Calculated properties

| Compound | Space group | Case | Method | Remark | Result | lab value |
|---|---|---|---|---|---|---|
| Ti3Co3Ge2Si | P-62m | -0.5% biaxial strain in the (0001) plane | DFT-PBE | - | spin polarisation in the vicinity of the Fermi level 7.52 %; largest atomic spin magnetic moment 0.165 μ_B; E_strain 0.690 meV per atom; average in-plane stress (tensile positive) -1.142 GPa | - |
| cubic SrRuO3 | Pm-3m | - | DFT-PBEsol | - | spin polarisation in the vicinity of the Fermi level 9.15 %; ΔE relative to I4/mcm 24.68 meV per atom | - |
| Pb₂CeWS₆ | P4/mmm | - | DFT (r2SCAN) | - | spin polarisation in the vicinity of the Fermi level 35.95 % | - |
| Bi₂RuFeO₆ | R3 | under biaxial strain of +2% in the (0001) plane, other dimensions fixed | DFT (r2SCAN) | - | spin polarisation in the vicinity of the Fermi level -99.97 %; largest atomic spin magnetic moment 3.930 μ_B | - |
| BaMnSb₂ | I4/mmm | - | DFT-PBEsol | not the ground state | spin polarisation in the vicinity of the Fermi level -7.29 %; largest atomic spin magnetic moment 3.405 μ_B | ordered moment = 3.95 μB (for Mn, at 4 K, by neutron diffraction, on a single crystal) |
| LaNdCuO₄ | I4mm | - | DFT (LDA) | - | spin polarisation in the vicinity of the Fermi level 95.02 %; largest atomic spin magnetic moment 2.743 μ_B | - |
| Sr₂RuTiO₆ | P4/mmm | pressurized to 8 GPa | DFT-PBE | doubtful | spin polarisation in the vicinity of the Fermi level 20.90 %; largest atomic spin magnetic moment 0.453 μ_B | - |
| La₂TiGaO₆ | P4/mmm | pressurized to 5 GPa | DFT-PBE | doubtful | spin polarisation in the vicinity of the Fermi level 61.11 % | - |
| VIr₂NbO₈ | Pm | - | DFT (r2SCAN) | - | spin polarisation in the vicinity of the Fermi level 18.50 %; largest atomic spin magnetic moment 1.356 μ_B | - |
| lacunar spinel Mo₄AlS₈ | F4̄3m | - | DFT-PBEsol | doubtful: the smearing may have much effect on the result | spin polarisation in the vicinity of the Fermi level -5.27 %; largest atomic spin magnetic moment 0.100 μ_B | - |
| Co₈Si₃Ge | Pm | -3% [010] uniaxial strain, lateral dimensions fixed | DFT-PBEsol | - | spin polarisation in the vicinity of the Fermi level -3.97 %; largest atomic spin magnetic moment 0.255 μ_B; stress along the uniaxial loading direction (positive for tension) -13.51 GPa | - |
| Fe₃Co₄Ni₂Si₃ | P3̄m1 | - | DFT (r2SCAN) | - | spin polarisation in the vicinity of the Fermi level -36.94 %; largest atomic spin magnetic moment 3.068 μ_B | - |
| La₂RuAlO₆ | P4/mmm | - | DFT-PBE | doubtful | spin polarisation in the vicinity of the Fermi level 0.79 %; largest atomic spin magnetic moment 0.436 μ_B | - |
| WTi₂ReS₈ | P6̄m2 | - | PBE+D3(BJ) | doubtful | spin polarisation in the vicinity of the Fermi level 12.37 %; largest atomic spin magnetic moment 0.369 μ_B | - |
| Sr₂ZrRuO₆ | I4/m | -1.5% equibiaxial strain in (001) | r²SCAN+rVV10 | - | spin polarisation in the vicinity of the Fermi level -100 %; largest atomic spin magnetic moment 1.457 μ_B | - |
| Ni₆GaAl | P4/mmm | - | AM05 | - | spin polarisation in the vicinity of the Fermi level -29.60 %; largest atomic spin magnetic moment 0.217 μ_B | - |
| CePd2Ga2 | P4/nmm | +1.5% biaxial strain in the (110) plane | DFT-PBEsol | - | spin polarisation in the vicinity of the Fermi level 47.79 %; largest atomic spin magnetic moment 0.578 μ_B; E_strain 1.364 meV per atom; average in-plane stress (tensile positive) 1.225 GPa | - |
| BaCaMn₂Bi₄ | P4mm | +2% equibiaxial strain in (100) | DFT (r2SCAN) | not the ground state | spin polarisation in the vicinity of the Fermi level -20.97 %; largest atomic spin magnetic moment 4.127 μ_B | - |
| Co₄FePt₃ | I4/mmm | - | DFT-PBE | doubtful | spin polarisation in the vicinity of the Fermi level -73.55 % | - |
| Ba₂RuSnO₆ | P4/mmm | - | DFT-PBEsol | doubtful | spin polarisation in the vicinity of the Fermi level 6.77 %; largest atomic spin magnetic moment 0.184 μ_B | - |
| Co2SiO4 | Fd-3m | +3% biaxial strain in the (001) plane | DFT-PBE | - | spin polarisation in the vicinity of the Fermi level -99.39 %; largest atomic spin magnetic moment 2.534 μ_B; E_strain 15.54 meV per atom | unstrained Co2SiO4 (Pnma): ordered moment = 3.35 μB (single crystal, for Co, 2.5 K, Co2 (4c) site, neutron diffraction) |
| NbVO₄ | Cmmm | uniaxially strained by +0.75% along [001] | DFT-PBEsol | - | spin polarisation in the vicinity of the Fermi level 83.84 %; largest atomic spin magnetic moment 1.510 μ_B; stress along the uniaxial loading direction (positive for tension) 1.859 GPa | - |
| Fe₄CoNi₃ | I4/mmm | - | DFT-PBEsol | doubtful | spin polarisation in the vicinity of the Fermi level -31.64 % | - |
| PrAlO₂S | P4/mmm | lattice fixed to that of PrTiO₂S | DFT-PBE | - | spin polarisation in the vicinity of the Fermi level 97.07 %; largest atomic spin magnetic moment 1.961 μ_B | - |